Q: What does HLE16 give for HgLi2SiSe3Te (space group No. 1) (P1 atomic arrangement with 50% mixed pairs) (remark: doubtful)?
A: The hole conductivity effective mass (directional harmonic mean) is 1.222 m_e.

Q: What does mBEEF give for Cu5Ni4Ti (space group No. 123) (in the TiNi4Al5 lattice)?
A: The DOS spin polarization near EF is -30.67 % and the largest atomic spin magnetic moment is 0.830 μB.

Q: What does DFT (LDA) give for D03 Fe3Ge (+2% equibiaxial strain in (110))?
A: The net spin moment is 1.31 μB per atom.
As measured, unstrained Fe3Ge (Fm-3m) has a saturation moment per atom of 1.323 μB (saturation magnetisation).

Task: estimate the DFT (PBEsol) result for Au2U (space group No. 65) (+2% equibiaxial strain in (001)).
Answer: longest center-to-vertex distance in the Au coordination polyhedron 3.175 Å and lattice strain Δd/d0 of the (001) planes -1.551 %

Q: What does GW (G0W0 from PBE) give for Cs3Cl2Br (space group No. 187)?
A: The calculated electronic band gap is 6.90 eV.

Q: What does HISS give for CI2Se4 (space group No. 33) (under an applied pressure of 2 GPa)?
A: The calculated electronic band gap is 2.47 eV.

Q: What does DFT (r2SCAN) give for ordered In0.4Ga0.6P (space group No. 8) (-2.4% uniaxial strain parallel to [010])?
A: The volume per atom is 22.0 Å³ per atom.

Task: estimate the PET-MAD-S 1.6+D3(BJ) (machine-learned potential) result for BiNaS2 (space group No. 65).
Answer: Hill shear modulus 28.63 GPa, Young's modulus (Voigt–Reuss–Hill average) 71.53 GPa, frequency of the highest optical mode at Γ in the computed cell 269.2 cm^-1, ΔE vs. I41/amd order -11.77 meV/atom, Voigt-Reuss-Hill Poisson ratio ν_VRH 0.249 and polycrystalline longitudinal elastic wave velocity vl 4.032 km s⁻¹

Task: estimate the DFT (r2SCAN) result for SnAl2ZnN4 (space group No. 6).
Answer: volume per atom 11.9 Å³ per atom

Q: What does r2SCAN+D3(BJ) give for N (space group No. 15) (under an applied pressure of 4 GPa)?
A: The calculated electronic band gap is 7.00 eV.
Experiment gives N2 (Pa-3) an optical gap of 8.5 eV (film, 6 K, VUV absorption).

Q: What does PET-OMat-S (machine-learned potential) give for CuPdV2 (space group No. 123)?
A: The Hill shear modulus is 69.32 GPa, the Young's modulus (Voigt–Reuss–Hill average) is 184.1 GPa, the C11 is 227.4 GPa, the C12 is 183.7 GPa, the C13 is 132.5 GPa and the C33 is 257.0 GPa.

Q: What does hybrid DFT (HSE06) give for Al4CoPt2Ir (space group No. 65)?
A: The calculated electronic band gap is 0.00 eV.

Task: estimate the DFT (PBEsol) result for SnMgBr6 (space group No. 148).
Answer: compression modulus 24 GPa

Q: What does DFT (PBEsol) give for In2Ga3P4Sb (space group R3m)?
A: The volume per atom is 23.9 Å³ per atom.

Q: What does DFT (LDA) give for AlMn3B4 (space group No. 47)?
A: The calculated electronic band gap is 0.00 eV.

Task: estimate the DFT (PBEsol) result for Sn2Mn3 (space group No. 62) ((001) biaxial strain, ε∥ = -2.25%, ε⊥ = 0).
Answer: density of states within about 0.4 eV of the Fermi energy 0.985 states/eV per atom, DOS spin polarization near EF 4.25 %, largest atomic spin magnetic moment 2.205 μB, E_strained − E_unstrained 15.79 meV/atom and mean in-plane stress σ∥ (positive = tensile) -7.466 GPa
Measurements on unstrained Sn2Mn3 (Pnma) find an ordered moment of 3 μB (powder, for Mn, neutron diffraction at low temperature).

Task: estimate the AM05 result for CdSe (space group Fm-3m) (+1.8% shear strain between [110] and [001]).
Answer: density of states within about 0.2 eV of the Fermi energy 0.323 states/eV per atom and average band velocity magnitude at EF 3.997 10⁵ m/s

Task: estimate the DFT (r2SCAN) result for La6O6SeS2 (space group P-31m) (on the lattice of Yb6O6SeS2).
Answer: compression modulus 275 GPa

Q: What does DFT (r2SCAN) give for C3H5NTe2 (space group No. 2) (remark: doubtful)?
A: The hole conductivity effective mass (directional harmonic mean) is 2.497 m_e.

Q: What does DFT (LDA) give for Mg4Sc5Ni (space group P4/mmm)?
A: The ΔEf is -0.12 eV atom⁻¹.

Task: estimate the r2SCAN+D3(BJ) result for SrPtI6 (space group R-3m).
Answer: ΔEf -1.04 eV atom⁻¹

Task: estimate the PBEsol+D3(BJ) result for Ba4SbTe2I (space group No. 67) (remark: doubtful: it includes the strain energy of another functional's geometry).
Answer: ΔEf -1.61 eV atom⁻¹

Q: What does hybrid DFT (HSE06) give for Fe2La2O3S2 (space group No. 139) (+2.4% uniaxial strain parallel to [110])?
A: The net spin moment is 0.89 μB per atom.

Q: What does DFT (r2SCAN) give for FeCuBa2O3S (space group No. 129)?
A: The cell parameter a is 4.010 Å, the cell length c is 16.51 Å, the crystal density is 5.931 g/cc, the mean nearest-neighbor separation is 2.262 Å, the shortest O–neighbor distance in the first coordination shell is 1.891 Å and the longest center-to-vertex distance in the O coordination polyhedron is 2.034 Å.